Calculated properties

According to DFT-LDA, rock-salt calcium selenide has an atomic volume of 25 Å^3/atom. At the MACE-MPA-0 (machine-learned potential) level, tantalum arsenide (space group No. 189) shows an atomic volume of 20 Å^3/atom. According to DFT-LDA, fcc palladium has an atomic volume of 14 Å^3/atom. Experimentally, it has a volume of 14.71 Å³/atom (diffraction). According to SCAN, zinc-blende magnesium selenide (space group No. 216) has an atomic volume of 26 Å^3/atom. According to r2SCAN meta-GGA, KTcSe4 (space group I41/a) has an atomic volume of 32 Å^3/atom. At the PET-OMat-S (machine-learned potential) level, B19 IrW (+0.75% biaxial strain in the (001) plane) shows an atomic volume of 15 Å^3/atom. In the lab, unstrained IrW (Pmma) shows a volume of 14.78 Å³/atom (diffraction). According to DFT (PBE), antiperovskite Ca$_{3}$NSb (+1.2% uniaxial strain along [001]) has an atomic volume of 23 Å^3/atom. In the lab, unstrained Ca3NSb (Pm-3m) shows a volume of 22.87 Å³/atom (diffraction). At the EAM (force field) level, Mo$_{2}$Zr Laves phase (at 10 GPa) shows an atomic volume of 17 Å^3/atom. In experiments on Mo2Zr (Fd-3m) at ambient pressure, the volume is 18.36 Å³/atom (diffraction). At the DFT-LDA level, silver subfluoride (Ag$_{2}$F) (space group No. 164) shows an atomic volume of 14 Å^3/atom. In the lab, it shows a volume of 14.56 Å³/atom (diffraction). According to DFT (PBEsol), ZrPtGe (space group F-43m) (+1% biaxial strain in the (111) plane) has an atomic volume of 19 Å^3/atom. Experiment gives unstrained ZrPtGe (Pnma) a volume of 16.91 Å³/atom (295 K, diffraction). At the DFT (PBEsol) level, TiAg2Al (space group P4mm) shows an atomic volume of 16 Å^3/atom. According to DFT (PBEsol), AuScGe (space group No. 186) (-4.5% biaxial strain in the (0001) plane) has an atomic volume of 17 Å^3/atom. Measurements on unstrained AuScGe (P63mc) find a volume of 18.34 Å³/atom (diffraction). According to DFT (PBEsol), WNbSi$_{4}$ (space group No. 65) has an atomic volume of 14 Å^3/atom. At the DFT (PBEsol) level, zinc-blende ZnSe shows an atomic volume of 22 Å^3/atom. As measured, it has a volume of 22.76 Å³/atom (diffraction). According to DFT (PBE), rock-salt BaS (space group Fm-3m) (-2% biaxial strain in the (001) plane) has an atomic volume of 33 Å^3/atom. In experiments on unstrained BaS (Fm-3m), the volume is 32.58 Å³/atom (diffraction). At the PET-MAD-S 1.6 (machine-learned potential) level, ScInN2 (space group P-4m2) (+1% biaxial strain in the (001) plane) shows an atomic volume of 15 Å^3/atom. According to r2SCAN meta-GGA, CaK$_{2}$F$_{4}$ (space group No. 139) has an atomic volume of 18 Å^3/atom. According to DFT (PBE), ordered Zr$_{0.75}$Ti$_{0.25}$N (space group No. 65) has an atomic volume of 12 Å^3/atom. According to WC, zinc-blende boron phosphide (space group No. 216) (-3% biaxial strain in the (001) plane) has an atomic volume of 11 Å^3/atom. In experiments on unstrained BP (F-43m), the volume is 11.77 Å³/atom (diffraction). According to PET-MAD-S 1.6 (machine-learned potential), rock-salt NaBr (space group Fm-3m) has an atomic volume of 26 Å^3/atom. Measurements on it find a volume of 26.64 Å³/atom (diffraction). At the DFT (PBEsol) level, Li (space group Fm-3m) shows an atomic volume of 20 Å^3/atom. Experiment gives it a volume of 21.35 Å³/atom (diffraction). According to DFT-LDA, cubic diamond (carbon) (-2% biaxial strain in the (001) plane) has an atomic volume of 5 Å^3/atom. Measurements on unstrained C (Fd-3m) find a volume of 5.67 Å³/atom (diffraction). At the rev-vdW-DF2 level, SrNaAs (space group No. 189) shows an atomic volume of 27 Å^3/atom. When it is measured, the volume is 27.04 Å³/atom (diffraction). According to DFT (PBEsol), NbTiCN (space group No. 156) has an atomic volume of 11 Å^3/atom. According to r2SCAN+D3(BJ)+SOC, Nb$_{2}$ZrCN$_{2}$ (space group No. 139) has an atomic volume of 11 Å^3/atom. At the GFN1-xTB (tight binding) level, Al$_{2}$GaP$_{2}$As (space group No. 156) (+1% biaxial strain in the (0001) plane) shows an atomic volume of 22 Å^3/atom. At the revTPSS level, NaH (space group Fm-3m) shows an atomic volume of 14 Å^3/atom. Experimentally, it has a volume of 14.53 Å³/atom (diffraction). According to r2SCAN meta-GGA, Li$_{2}$NaAs (space group No. 225) has an atomic volume of 16 Å^3/atom. According to PBE+D3(BJ), c-boron arsenide (+1.5% uniaxial strain along [111]) has an atomic volume of 14 Å^3/atom. In the lab, unstrained BAs (F-43m) shows a volume of 13.63 Å³/atom (diffraction). At the MACE-MPA-0 (machine-learned potential) level, Au$_{3}$Mo (space group No. 225) (remark: not the ground state) shows an atomic volume of 18 Å^3/atom. At the r2SCAN meta-GGA level, LiAg (space group P4/mmm) (3 + 3 superlattice) shows an atomic volume of 17 Å^3/atom. As measured, LiAg (Pm-3m) has a volume of 15.90 Å³/atom (diffraction). According to r2SCAN meta-GGA, wurtzite zinc oxide (space group No. 186) (+2.25% biaxial strain in the (0001) plane) has an atomic volume of 12 Å^3/atom. In experiments on unstrained ZnO (P63mc), the volume is 11.90 Å³/atom (293 K, diffraction).